TiMoS2Se2 in P3m1, #156 by PBE+D3(BJ) -> crystallographic density Dx 5.335 g/cm³, average nearest-neighbour interatomic distance 2.451 angstrom, cell parameter a 3.286 angstrom, c-axis length 12.18 angstrom, Ti-site bond length averaged over the 6 nearest neighbours 2.471 angstrom
Ag2CuClBr2 in P3m1, #156 by PW91 (remark: doubtful: it includes the strain energy of another functional's geometry) -> ΔHf -0.34 eV/atom
MoTe2, sheet by PW91 -> calculated band gap 1.20 eV
HfCoNiSi2 in I-4m2 by DFT-LDA -> DOS near EF (about ±0.2 eV) 0.759 states/eV per atom
HfZr6CN6 in Cm, #8 by DFT-LDA -> minimum first-shell distance around Hf 2.228 angstrom, longest center-to-vertex distance in the Hf coordination polyhedron 2.267 angstrom
tetragonal strontium nickel molybdate by r2SCAN+rVV10 -> highest spin moment of any atom 1.671 Bohr magnetons; vs experiment: ordered moment = 1.88 μB (for Ni, at 20 K, by neutron diffraction, on a powder)
Rb2Ag4Mn2O5 (rubidium silver manganese oxide) in P21/c, #14 by PBE+U -> ΔHf -1.03 eV/atom
zinc silicate in I-42d, #122, (001) in-plane biaxial strain of +0.75% by DFT (PBE) -> strain energy 0.517 meV/atom, average of the two in-plane principal stresses (tension taken as positive) 1.079 GPa
zirconium ditelluride, 2D sheet by CHGNet 0.3.0 (machine-learned potential) -> average in-plane Young's modulus of the sheet 14.63 N/m
HfWSbP in Imm2, +2.4% biaxial strain in the (001) plane, other dimensions held by DFT (PBE) -> average nearest-neighbour interatomic distance 2.624 angstrom, minimum first-shell distance around Sb 2.816 angstrom, longest center-to-vertex distance in the Sb coordination polyhedron 2.941 angstrom
ZrTaNb2N4 (zirconium tantalum niobium nitride) in P4/mmm, #123 by SevenNet-0 (machine-learned potential) -> frequency of the lowest Γ-point optical mode (negative values denote imaginary frequencies) -108.8 cm-1
NaCl-type lutetium bismuthide by DFT (PBEsol) -> volume per atom 28.8 Å3/atom
ordered Hf0.5Zr0.5Mo2 in F-43m, #216, 10 GPa by DFT (PBE) -> DOS near EF (about ±0.2 eV) 0.539 states/eV per atom
ordered Sn0.5Ge0.5S0.25Se0.75 in Pm, #6 by B3LYP -> calculated band gap 1.79 eV
AlGaO3 (aluminum gallium oxide) in R-3, #148, (0001)-plane biaxial strain: +3%, cell clamped out of plane by DFT (PBEsol) (remark: doubtful) -> strain energy 27.32 meV/atom
Mg2LaNbO6 (magnesium lanthanum niobium oxide) in Fm-3m, #225 by optB88-vdW (remark: doubtful: the gap is so narrow that the bands may be inverted) -> electron effective mass 0.20 mₑ
hexagonal Li3P in P63/mmc by DFT (PBEsol) -> crystallographic density Dx 1.500 g/cm³, cell parameter a 4.201 angstrom; vs experiment: density = 1.43 g/cm³ (hexagonal), a = 4.26, c = 7.58 Å (Na3As type)
intermetallic CoNi2Sn6 in Immm, #71 by vdW-DF-cx -> DOS near EF (about ±0.2 eV) 0.406 states/eV per atom
intermetallic FeCoNi in P3m1, #156, [0001]–[1-100] shear strain: +2.4% by DFT (PBE) -> DOS near EF (about ±0.2 eV) 1.228 states/eV per atom, ⟨vF⟩ 2.433 10⁵ m/s, spin polarisation of the electronic states near the Fermi level -72.57 %, highest spin moment of any atom 2.499 Bohr magnetons, strain energy 0.442 meV/atom, shearing stress (τ) 0.464 GPa
InGa2AlO6 in R3 by RPBE+D3 -> electron effective mass 0.23 mₑ
ordered W0.75Mo0.25 in P2/m, #10, -0.75% uniaxial deformation along [100] by WC -> DOS near EF (about ±0.2 eV) 0.499 states/eV per atom
GeBi2Te4, sheet, +1% uniaxial strain along a shortest lattice vector by DFT (PBE) -> strain energy 0.447 meV/atom, uniaxial stress (tension positive) 0.691 N/m
BiInS2Te in Imm2, at 2 GPa by DFT (PBE) (remark: doubtful) -> electron effective mass 0.88 mₑ
rock-salt scandium phosphide by DFT (PBE) (remark: without LO-TO splitting) -> highest Γ-point phonon frequency 302 cm-1